| Compound | Space group | Case | Theory | Remark | Average volume per atom [Å3/atom] | experiment |
|---|---|---|---|---|---|---|
| BaSiP2O8 | C2/m | at 6 GPa | r2SCAN | - | 11.7 | - |
| rhombohedral ordered Hg0.25Zn0.75S | R3m | - | Stillinger-Weber (force field) | - | 21.1 | - |
| tetragonal Ga1 In2 Zr3 | P4/mmm | - | AM05 | - | 20.1 | - |
| TaPt2S3Se3 | Cm | - | rVV10 | - | 21.2 | - |
| monoclinic Al3 As1 Ga1 N3 | Cm | - | PBEsol | - | 13.3 | - |
| tetragonal Ru1 Si2 Y2 | P4/mbm | - | AM05 | - | 18.5 | - |
| tetragonal ordered In2Sb0.5P0.5Bi | I-4 | +2% biaxial strain in the (001) plane | r2SCAN+rVV10 | - | 34.0 | - |
| trigonal O2 S1 Sb1 Y1 | P3m1 | - | LDA | - | 15.9 | - |
| Be2Cd2ZnHgS6 | Cm | - | r2SCAN | - | 20.6 | - |
| Ga3Al5Sb8 | R3m | - | PET-OMAD-S (machine-learned potential) | - | 28.9 | - |
| cubic Ge1 Li1 Pd1 Y1 | F-43m | - | MS2 | - | 16.9 | - |
| trigonal Hg3 S2 Sn1 Te2 | P3m1 | at 6 GPa | vdW-DF3-opt2 | - | 28.3 | - |
| rhombohedral Ag1 Rh1 S2 | R-3m | - | SevenNet-l3i5 (machine-learned potential) | - | 20.0 | - |
| cubic Co2 Ge1 Mn1 | Fm-3m | at 5 GPa | HISS | doubtful | 12.9 | - |
| hexagonal Ga1 Ge1 K1 | P63/mmc | - | HSE06 | - | 28.5 | - |
| monoclinic In2 O4 Sr1 | P21 | - | r2SCAN | - | 15.4 | In2 O4 Sr1 (Pnma): volume 13.10 Å³/atom (diffraction) |
| cubic Mg1 Mo2 O4 | Fd-3m | - | HSE06 | - | 10.9 | - |
| orthorhombic Al3 As1 N1 P1 | Imm2 | - | r2SCAN | - | 17.1 | - |
| tetragonal Ag2 Mg1 Se4 Si1 | I-42m | +3% uniaxial strain along [001] | N12-SX | - | 25.4 | - |
| rhombohedral Hf2 N1 Zn1 | R-3m | - | PBEsol | - | 15.1 | - |
| rhombohedral Al1 Nb2 V3 | R-3m | +1.2% biaxial strain in the (11-20) plane | HSE12s | - | 15.1 | - |
| tetragonal ordered Cd0.25Hg0.25Zn0.5Te | P-42m | - | HSE06 | - | 32.0 | - |
| orthorhombic Ag1 Cs2 Se4 Ta1 | Fddd | - | PET-MAD-S 1.6 (machine-learned potential) | - | 35.7 | - |
| ZnZr6Sn | P-6m2 | - | PBEsol | - | 20.8 | - |
| Ag3AsS4 | Pmn21 | - | HSE06 | - | 23.1 | volume 22.33 Å³/atom (diffraction) |
| Fr6O2IBr | P-6m2 | - | r2SCAN | - | 42.3 | - |
| orthorhombic ordered Cd0.6Hg0.4S0.8Te0.2 | Imm2 | +3% biaxial strain in the (100) plane | Stillinger-Weber (force field) | - | 27.5 | - |
| ZrTi2O6 | Cm | at 10 GPa | LDA+U | doubtful | 10.8 | - |
| tetragonal YSi2 | - | +1.5% biaxial strain in the (110) plane | HSE06 | - | 19.5 | unstrained YSi2 (P6/mmm): volume 17.71 Å³/atom (diffraction) |
| fluorite-type PtIn2 | - | +1.5% uniaxial strain along [110] | r2SCAN | - | 22.0 | unstrained PtIn2 (Fm-3m): volume 21.48 Å³/atom (diffraction) |
| orthorhombic Au1 C2 N3 | Cmcm | - | PET-OMAD-S+D3(BJ) (machine-learned potential) | - | 13.0 | - |
| tetragonal Nb2 S1 | P4/nmm | +3% uniaxial strain along [110] | rev-vdW-DF2 | - | 17.3 | - |